DFT results

formula  symmetry  system  method  result  measured
AlCuIrTa  F-43m  -  DFT (r2SCAN)  cell length a 6.157 Å; ρ_calc 13.20 g/cc; nearest-neighbor distance averaged over all atoms 2.666 Å  -
L12 PtFe3  Pm-3m  -1.5% biaxial strain in the (111) plane  DFT (r2SCAN)  cell length a 3.739 Å; ρ_calc 11.53 g/cc; nearest-neighbor distance averaged over all atoms 2.608 Å; shortest Fe–X distance (X in the first shell) 2.608 Å; largest Fe–ligand distance in the first coordination shell 2.680 Å; out-of-plane strain normal to (111) 2.543 %  unstrained PtFe3 (Pm-3m): a = 3.727 Å
ZnHgS2  Pna21  -  DFT (r2SCAN)  cell length a 6.877 Å; b-axis length 8.001 Å; lattice constant c 6.548 Å; ρ_calc 6.086 g/cc; nearest-neighbor distance averaged over all atoms 2.389 Å; average distance between S and its 4 nearest neighbours 2.451 Å  -
delafossite AlCuO2  R-3m  -  DFT (r2SCAN)  cell length a 2.843 Å; lattice constant c 16.97 Å; ρ_calc 5.138 g/cc; nearest-neighbor distance averaged over all atoms 1.875 Å; shortest Cu–X distance (X in the first shell) 1.866 Å; largest Cu–ligand distance in the first coordination shell 1.866 Å  a = 2.86 Å (delafossite), density 5.104 g/cm³ (rhombohedral, X-ray)
In3NPAs  P3m1  at 4 GPa  DFT (r2SCAN)  cell length a 3.934 Å; lattice constant c 9.810 Å; ρ_calc 5.865 g/cc; nearest-neighbor distance averaged over all atoms 2.345 Å; shortest As–X distance (X in the first shell) 2.529 Å; largest As–ligand distance in the first coordination shell 2.571 Å  -
ZnHg2Se3  P3m1  at 2 GPa  DFT (PBEsol)  cell length a 4.157 Å; lattice constant c 10.30 Å; ρ_calc 7.576 g/cc; nearest-neighbor distance averaged over all atoms 2.517 Å; shortest Hg–X distance (X in the first shell) 2.591 Å; largest Hg–ligand distance in the first coordination shell 2.610 Å  -
WNb3O8  Pm-3m  +0.8% uniaxial strain along [111]  DFT (r2SCAN)  cell length a 4.957 Å; ρ_calc 8.052 g/cc; nearest-neighbor distance averaged over all atoms 2.117 Å; shortest W–X distance (X in the first shell) 2.102 Å; largest W–ligand distance in the first coordination shell 2.109 Å; mean ε_trans -0.337 %  -
Zn2CdMg2Se5  R3m  +0.5% biaxial strain in the (0001) plane  DFT (r2SCAN)  cell length a 4.165 Å; lattice constant c 50.87 Å; ρ_calc 4.476 g/cc; nearest-neighbor distance averaged over all atoms 2.518 Å; shortest Se–X distance (X in the first shell) 2.450 Å; largest Se–ligand distance in the first coordination shell 2.644 Å  -
La6MoO12  R-3  -  hybrid DFT (HSE06)  cell length a 10.26 Å; lattice constant c 9.916 Å; ρ_calc 6.175 g/cc; nearest-neighbor distance averaged over all atoms 2.180 Å  -
chalcopyrite ZnGeP2  -  +1% biaxial strain in the (110) plane  DFT (r2SCAN)  cell length a 5.461 Å; lattice constant c 10.84 Å; ρ_calc 4.110 g/cc; nearest-neighbor distance averaged over all atoms 2.346 Å; shortest Zn–X distance (X in the first shell) 2.366 Å; largest Zn–ligand distance in the first coordination shell 2.379 Å  unstrained ZnGeP2 (I-42d): a = 5.465 Å; unstrained ZnGeP2 (chalcopyrite, I-42d): density 4.17 g/cm³
AgBaP  P-6m2  -  hybrid DFT (HSE06)  cell length a 4.467 Å; lattice constant c 4.551 Å; ρ_calc 5.830 g/cc; nearest-neighbor distance averaged over all atoms 2.866 Å; shortest P–X distance (X in the first shell) 2.579 Å; largest P–ligand distance in the first coordination shell 2.579 Å  -
ZnHg2BeTe4  R3m  -  DFT (r2SCAN)  cell length a 4.393 Å; lattice constant c 43.68 Å; ρ_calc 6.727 g/cc; nearest-neighbor distance averaged over all atoms 2.640 Å; shortest Te–X distance (X in the first shell) 2.437 Å; largest Te–ligand distance in the first coordination shell 2.804 Å  -
TaZrSi  I4/mmm  -  DFT (r2SCAN)  cell length a 3.844 Å; lattice constant c 14.73 Å; ρ_calc 9.159 g/cc; nearest-neighbor distance averaged over all atoms 2.751 Å; shortest Si–X distance (X in the first shell) 2.736 Å; largest Si–ligand distance in the first coordination shell 2.806 Å  -
Zr3MgN  Pmmm  at 4 GPa  DFT (r2SCAN)  cell length a 3.289 Å; b-axis length 4.388 Å; lattice constant c 6.391 Å; ρ_calc 5.617 g/cc; nearest-neighbor distance averaged over all atoms 2.411 Å; shortest Zr–X distance (X in the first shell) 2.194 Å  -
SnGeSi  C2/m  -2.4% biaxial strain in the (100) plane  DFT (r2SCAN)  cell length a 13.84 Å; b-axis length 4.046 Å; lattice constant c 5.770 Å; ρ_calc 4.943 g/cc; nearest-neighbor distance averaged over all atoms 2.452 Å; shortest Sn–X distance (X in the first shell) 2.579 Å  -
Nb2PdS4Se2  C2/m  -1% uniaxial strain along [010]  r2SCAN+D3(BJ)  cell length a 12.17 Å; b-axis length 3.268 Å; lattice constant c 9.966 Å; ρ_calc 5.339 g/cc; nearest-neighbor distance averaged over all atoms 2.424 Å; shortest Nb–X distance (X in the first shell) 2.470 Å  -
Ga2AlLa3Ca3Si3  C2  -  DFT (r2SCAN)  cell length a 9.395 Å; b-axis length 11.22 Å; lattice constant c 6.143 Å; ρ_calc 4.143 g/cc; nearest-neighbor distance averaged over all atoms 2.861 Å; angle between the a and c axes of the conventional cell 102.8 degrees  -
Cu2CaSiS4  I-42m  -  DFT (r2SCAN)  cell length a 5.876 Å; ρ_calc 3.429 g/cc; nearest-neighbor distance averaged over all atoms 2.257 Å  -
ZnCdMg2Se4  Cm  -  DFT (r2SCAN)  cell length a 15.48 Å; b-axis length 4.188 Å; lattice constant c 7.254 Å; ρ_calc 4.328 g/cc; nearest-neighbor distance averaged over all atoms 2.526 Å; angle between the a and c axes of the conventional cell 117.7 degrees  -
orthorhombic tridymite (SiO2)  C2221  +0.8% uniaxial strain along [100]  hybrid DFT (HSE06)  cell length a 5.070 Å; b-axis length 8.849 Å; lattice constant c 8.386 Å; ρ_calc 2.122 g/cc; nearest-neighbor distance averaged over all atoms 1.605 Å; shortest Si–X distance (X in the first shell) 1.602 Å  SiO2 (C2221): a = 5.034, b = 8.755, c = 8.212 Å (diffraction, on the paper's own axes); unstrained SiO2 (α-tridymite, C2221): density 2.26 g/cm³ (natural mineral)
InTe  R-3m  -1.6% biaxial strain in the (0001) plane  r2SCAN+D3(BJ)  cell length a 4.255 Å; lattice constant c 27.04 Å; ρ_calc 5.697 g/cc; nearest-neighbor distance averaged over all atoms 2.804 Å; shortest Te–X distance (X in the first shell) 2.834 Å; largest Te–ligand distance in the first coordination shell 2.834 Å  unstrained InTe (tetragonal, I4/mcm): density 6.29 g/cm³
PNO  I212121  +2% biaxial strain in the (010) plane  DFT (r2SCAN)  cell length a 4.529 Å; b-axis length 4.769 Å; lattice constant c 7.155 Å; ρ_calc 2.621 g/cc; nearest-neighbor distance averaged over all atoms 1.572 Å; shortest O–X distance (X in the first shell) 1.599 Å  -
PdPtCo2Si2  P4mm  +0.75% uniaxial strain along [110]  DFT (r2SCAN)  cell length a 3.571 Å; lattice constant c 5.921 Å; ρ_calc 10.46 g/cc; nearest-neighbor distance averaged over all atoms 2.293 Å; shortest Pd–X distance (X in the first shell) 2.363 Å; largest Pd–ligand distance in the first coordination shell 2.985 Å  -
In4RbI5  I4/m  -  hybrid DFT (HSE06)  cell length a 11.26 Å; lattice constant c 7.125 Å; ρ_calc 4.335 g/cc; nearest-neighbor distance averaged over all atoms 3.490 Å; shortest Rb–X distance (X in the first shell) 3.562 Å; largest Rb–ligand distance in the first coordination shell 3.669 Å  -
Al2Ga2N3P  Cmm2  +0.5% biaxial strain in the (001) plane  DFT (r2SCAN)  cell length a 6.645 Å; b-axis length 6.738 Å; lattice constant c 4.657 Å; ρ_calc 4.243 g/cc; nearest-neighbor distance averaged over all atoms 1.997 Å; shortest P–X distance (X in the first shell) 2.197 Å  -
PdV2  P4/nmm  at 6 GPa  DFT (r2SCAN)  cell length a 2.943 Å; lattice constant c 9.285 Å; ρ_calc 8.601 g/cc; nearest-neighbor distance averaged over all atoms 2.546 Å; shortest Pd–X distance (X in the first shell) 2.562 Å; largest Pd–ligand distance in the first coordination shell 2.963 Å  -
BaPbO3  R-3  -  DFT (r2SCAN)  cell length a 5.929 Å; lattice constant c 17.23 Å; ρ_calc 7.456 g/cc; nearest-neighbor distance averaged over all atoms 2.262 Å  BaPbO3 (perovskite type): density 8.352 g/cm³ (X-ray cell volume)
Sb2Se2Te  R-3m  at 1.5 GPa  r2SCAN+D3(BJ)  cell length a 4.081 Å; lattice constant c 28.77 Å; ρ_calc 6.351 g/cc; nearest-neighbor distance averaged over all atoms 2.859 Å; shortest Te–X distance (X in the first shell) 3.117 Å; largest Te–ligand distance in the first coordination shell 3.117 Å  Sb2Se2Te (hexagonal, R-3m) at ambient pressure: a = 4.12, c = 29.5 Å (single crystal, approximate, end of single-phase solid solution range)
AgPtCa6  Amm2  +1.5% uniaxial strain along [010]  DFT (r2SCAN)  cell length a 9.520 Å; b-axis length 4.231 Å; lattice constant c 12.91 Å; ρ_calc 3.470 g/cc; nearest-neighbor distance averaged over all atoms 3.069 Å; shortest Ag–X distance (X in the first shell) 3.136 Å  -
AgMn2InTe4  I-42m  +1.5% biaxial strain in the (001) plane  hybrid DFT (HSE06)  cell length a 6.565 Å; lattice constant c 12.46 Å; ρ_calc 5.212 g/cc; nearest-neighbor distance averaged over all atoms 2.783 Å; shortest In–X distance (X in the first shell) 2.811 Å; largest In–ligand distance in the first coordination shell 2.811 Å  -
In2CaSe4  I422  -  DFT (r2SCAN)  cell length a 7.657 Å; lattice constant c 6.685 Å; ρ_calc 4.963 g/cc; nearest-neighbor distance averaged over all atoms 2.699 Å  -
ZnMgS2  Pna21  -  DFT (r2SCAN)  cell length a 6.775 Å; b-axis length 7.841 Å; lattice constant c 6.362 Å; ρ_calc 3.023 g/cc; nearest-neighbor distance averaged over all atoms 2.364 Å; shortest Mg–X distance (X in the first shell) 2.439 Å  -